formula & space group & system & observed & functional & remark & result \\
\hline
SiAs₄Se₈ & F4̄3m, cubic & - & - & r²SCAN and r²SCAN+rVV10 & - & largest electro-optic tensor element rij 1.87 pm/V; largest EO figure of merit n³r 87.8 pm/V; maximum electro-optic figure of merit n³r/ε (ε along the field) 3.21 pm/V; refraction index 3.61 \\
half-Heusler HfCoSb & - & - & - & r²SCAN & - & αe 0.503; stabilisation energy of the electron polaron 18 meV; polaron mass for electrons 1.6 m_e; mean longitudinal optical phonon energy 35 meV \\
Sr₂CoRhO₆ & C2/m, monoclinic & - & - & r²SCAN+U & - & Sr-projected ⟨ωph⟩ 125 cm-1; Co-projected ⟨ωph⟩ 219 cm-1; Rh-projected ⟨ωph⟩ 267 cm-1; O-projected ⟨ωph⟩ 377 cm-1 \\
monoclinic ferric orthophosphate & P2₁/c, monoclinic & - & - & r²SCAN+U & - & maximum phonon frequency 1226 cm-1; highest Γ-point LO phonon wavenumber 1224 cm-1; average phonon frequency 488 cm-1; ΘD from the first moment of the phonon DOS 936 K; largest gap in the vibrational density of states (VDOS) 229 cm-1; ZPE 90.8 meV/atom \\
BaSF & C2/m & - & - & r²SCAN & - & 1D u_rms(Ba) at 298 K 0.101 angstrom; 1D u_rms(S) at 298 K 0.120 angstrom; 1D u_rms(F) at 298 K 0.117 angstrom \\
BaZnGe & P63/mmc & electrons & - & r²SCAN with spin–orbit coupling & The undoped crystal's own electrons and holes change the coefficient by 10 μV/K or more up to 10²¹ per cm³ at 300 K, up to 10²¹ at 600 K and up to 10²¹ at 900 K, and the second set's often at heavier doping and lower temperature too. Those values hang on the overlap, and on giving electrons and holes the same relaxation time. r2SCAN can close a real gap. HSE06 gives these bands no gap & max. power factor/τ (T = 300 K) 0.29 ×10¹⁰ W/(m K² s); max. power factor/τ (T = 600 K) 1.2 ×10¹⁰ W/(m K² s); max. power factor/τ (T = 900 K) 2.5 ×10¹⁰ W/(m K² s) \\
Ba₃In₄O₉ & R32, rhombohedral & p-type transport & - & r²SCAN with spin–orbit coupling & - & Seebeck coefficient (1e+18 cm⁻³ doping, 600 K) 808 uV/K; Seebeck coefficient (1e+19 cm⁻³ doping, 600 K) 610 uV/K; Seebeck coefficient (1e+20 cm⁻³ doping, 600 K) 411 uV/K; Seebeck coefficient (1e+21 cm⁻³ doping, 600 K) 211 uV/K \\
CrSbSe & P213 & at 300 K & - & r²SCAN & - & frequency ω at which the normalized cumulative κL of 100 nm grains reaches 50% 65 cm-1; frequency ω at which the normalized cumulative κL of 100 nm grains reaches 90% 101 cm-1 \\
Na2TeBr6 & R-3 & at 300 K & - & r²SCAN+rVV10 & - & median speed of heat-carrying phonons along the lowest-κ direction 0.83 km/s; median lifetime of the phonons responsible for heat conduction along the hardest heat-flow direction 9.5 ps \\
Ag₂ScInO₄ & P3̄m1, trigonal & conduction electrons & - & HSE06 with spin–orbit coupling & - & max. power factor/τ (T = 300 K) 2.6 ×10¹⁰ W/(m K² s); max. power factor/τ (T = 600 K) 6.9 ×10¹⁰ W/(m K² s); max. power factor/τ (T = 900 K) 11 ×10¹⁰ W/(m K² s) \\
Ag2GeSeS2 & Cmc21 & electrons & - & r²SCAN with spin–orbit coupling & The undoped crystal's own electrons and holes change the coefficient by 10 μV/K or more up to 10¹⁸ per cm³ at 900 K, and the second set's often at heavier doping and lower temperature too. Those values hang on the gap, and on giving electrons and holes the same relaxation time. r2SCAN usually makes a gap too narrow. HSE06 gives these bands a gap of 1.45 eV & Seebeck coefficient (1e+18 cm⁻³ doping, 300 K) -256 uV/K; Seebeck coefficient (1e+19 cm⁻³ doping, 300 K) -97 uV/K; Seebeck coefficient (1e+20 cm⁻³ doping, 300 K) -28 uV/K \\
SrPdF4 & I4/mcm & electrons & - & HSE06 with spin–orbit coupling & - & Seebeck coefficient (1e+18 cm⁻³ doping, 600 K) -744 uV/K; Seebeck coefficient (1e+19 cm⁻³ doping, 600 K) -545 uV/K; Seebeck coefficient (1e+20 cm⁻³ doping, 600 K) -349 uV/K; Seebeck coefficient (1e+21 cm⁻³ doping, 600 K) -164 uV/K \\
K₂PbP₄O₁₂ & I4̄, tetragonal & - & - & HSE06 & - & clamped-ion dielectric permittivity ε(∞) 2.55; refraction index 1.60; linear birefringence 0.004; sub-gap reflectivity R 0.053; electronic part of the polarisability (αel) 23.0 Å³ per formula unit \\
ordered Mg₀.₅Zn₀.₅Te & I4̄2d, tetragonal & - & - & r²SCAN+rVV10 and r²SCAN & - & αe 0.396; stabilisation energy of the electron polaron 12 meV; polaron mass for electrons 0.17 m_e; hole–LO-phonon Fröhlich coupling αh 0.832; hole polaron binding energy 25 meV; mean longitudinal optical phonon energy 30 meV \\
antifluorite disodium telluride & - & - & volume = 32.60 Å³/atom (diffraction) & r²SCAN+rVV10 & - & atomic volume 31.6 Å^3/atom \\
Cu₂CdSiTe₂Se₂ & Fmm2, orthorhombic & - & - & HSE06 with spin–orbit coupling & - & intrinsic a-axis conductivity per unit relaxation time (σa/τ) at T = 600 K 0.00013 ×10¹⁸ per Ω m s; intrinsic a-axis conductivity per unit relaxation time (σa/τ) at T = 900 K 0.0098 ×10¹⁸ per Ω m s; intrinsic electrical conductivity in the b direction divided by the relaxation time at 600 K 7e-05 ×10¹⁸ per Ω m s; intrinsic electrical conductivity in the b direction divided by the relaxation time at 900 K 0.0048 ×10¹⁸ per Ω m s; ratio of c-axis electrical conductivity to relaxation time at 600 K without doping 8.2e-05 ×10¹⁸ per Ω m s; ratio of c-axis electrical conductivity to relaxation time at 900 K without doping 0.0056 ×10¹⁸ per Ω m s \\
Ti(AsO₄)F & C2/c, monoclinic & absolute temperature 300 K & - & r²SCAN & - & median speed of heat-carrying phonons along the lowest-κ direction 1.6 km/s; median lifetime of the phonons responsible for heat conduction along the hardest heat-flow direction 5.1 ps \\
Hg-1201 & P4/mmm, tetragonal & absolute temperature 300 K & - & r²SCAN & - & phonon thermal conductivity 3.7 W/(m K); lattice thermal conductivity without isotope scattering 3.7 W/(m K); lattice thermal conductivity κL for 100 nm grains 2.5 W/(m K); thermal diffusivity of the lattice 1.9 mm²/s; heat capacity at constant volume (Cv) 1.99 MJ/(m³ K); anharmonic phonon line width in % of frequency (heat-capacity-weighted average) 3.5 \\
Cu₂NiSiS₄ & Fmm2, orthorhombic & absolute temperature 600 K & - & r²SCAN & - & frequency ω at which the normalized cumulative κL of 100 nm grains reaches 50% 55 cm-1; frequency ω at which the normalized cumulative κL of 100 nm grains reaches 90% 107 cm-1 \\
Ni₂HfSb & P6₃/mmc, hexagonal & - & - & r²SCAN & - & 1D u_rms(Ni) at 298 K 0.085 angstrom; 1D u_rms(Hf) at 298 K 0.069 angstrom; 1D u_rms(Sb) at 298 K 0.072 angstrom \\
CrTi₂F₉ & C2, monoclinic & - & - & r²SCAN+U & - & hull distance 13 meV/atom; ρ 2.98 g/cm³ \\
CmCl₃ & P6₃/m, hexagonal & absolute temperature 300 K & - & r²SCAN & - & phonon thermal conductivity 2.0 W/(m K); lattice thermal conductivity without isotope scattering 2.0 W/(m K); lattice thermal conductivity κL for 100 nm grains 1.5 W/(m K); thermal diffusivity of the lattice 1.3 mm²/s; heat capacity at constant volume (Cv) 1.56 MJ/(m³ K); anharmonic phonon line width in % of frequency (heat-capacity-weighted average) 3.1 \\
WMo & Cmmm & - & - & PBEsol with spin–orbit coupling & - & electrical resistivity along the a axis at 300 K 5.6 μΩ-cm; electrical resistivity along the b axis at 300 K 5.6 μΩ-cm; resistivity parallel to c at 300 K 5.7 μΩ-cm \\
CaPdTeO₆ & P3̄1c, trigonal & absolute temperature 600 K & - & r²SCAN & - & median speed of heat-carrying phonons along the lowest-κ direction 1.6 km/s; median lifetime of the phonons responsible for heat conduction along the hardest heat-flow direction 6.8 ps \\
RhSF & P3m1, trigonal & - & - & r²SCAN & signs depend on the cell's orientation & second harmonic generation (SHG) coefficient d22 59.0 pm/V; second harmonic generation (SHG) coefficient d31 26.6 pm/V; second harmonic generation (SHG) coefficient d33 -19.6 pm/V \\
Ca₃Al₂P₄ & C2/c, monoclinic & - & - & r²SCAN & - & F_vib(50 K) 44 meV/atom; F_vib(100 K) 42 meV/atom; F_vib(200 K) 29 meV/atom; F_vib(298 K) 6 meV/atom; F_vib(600 K) -103 meV/atom; F_vib(1000 K) -307 meV/atom \\
ordered K₁.₅Na₀.₅PO₃F & P3̄m1, trigonal & p-type transport & - & r²SCAN with spin–orbit coupling & - & Seebeck coefficient (1e+18 cm⁻³ doping, 300 K) 664 uV/K; Seebeck coefficient (1e+19 cm⁻³ doping, 300 K) 465 uV/K; Seebeck coefficient (1e+20 cm⁻³ doping, 300 K) 269 uV/K; Seebeck coefficient (1e+21 cm⁻³ doping, 300 K) 102 uV/K \\
Ag₃VS₄ & P4̄3m, cubic & - & - & r²SCAN and r²SCAN+rVV10 & signs depend on the cell's orientation & r41 -0.38 pm/V \\
CdAl₄P₄Se & R3m, rhombohedral & - & - & r²SCAN & - & E_f -0.72 eV atom⁻¹ \\
Y3RuO6 & R-3 & at 300 K & - & r²SCAN & - & cutoff frequency for 50% of the phonon heat transport 62 cm-1; cutoff frequency for 90% of the phonon heat transport 171 cm-1 \\
CsDyS₂ & P6₃/mmc, hexagonal & p-type transport & - & r²SCAN with spin–orbit coupling & - & max. power factor/τ (T = 300 K) 7.8 ×10¹⁰ W/(m K² s); max. power factor/τ (T = 600 K) 21 ×10¹⁰ W/(m K² s); max. power factor/τ (T = 900 K) 37 ×10¹⁰ W/(m K² s) \\
hexagonal lanthanum sesquioxide & - & p-type transport & - & HSE06 with spin–orbit coupling & - & max. power factor/τ (T = 300 K) 35 ×10¹⁰ W/(m K² s); max. power factor/τ (T = 600 K) 53 ×10¹⁰ W/(m K² s); max. power factor/τ (T = 900 K) 59 ×10¹⁰ W/(m K² s) \\